Simulation summary

## ordered Zn0.5Cd0.5Se (space group P3m1), ε_biax = +2.4% in the (0001) plane
DFT-HSE06 results
theoretical E_gap: 1.68 eV
experimental value: unstrained Zn0.5Cd0.5Se (alloy, F-43m): band gap 2.1 eV (experimental value quoted from Adachi's 2009 compilation)

## osbornite (TiN), +1.6% axial strain in the [001] direction
DFT-PBEsol results
theoretical E_gap: 0.00 eV
experimental value: unstrained TiN (rock-salt (B1), Fm-3m): band gap 0 eV (a metal, no gap)

## SnSSe, 2D slab
DFT-PBE results
theoretical E_gap: 0.86 eV

## wurtzite AlN (space group P63mc), on the lattice of GaN
PBE0 results
theoretical E_gap: 5.34 eV
experimental value: unstrained AlN (wurtzite, P63mc): band gap 6.2 eV (298 K)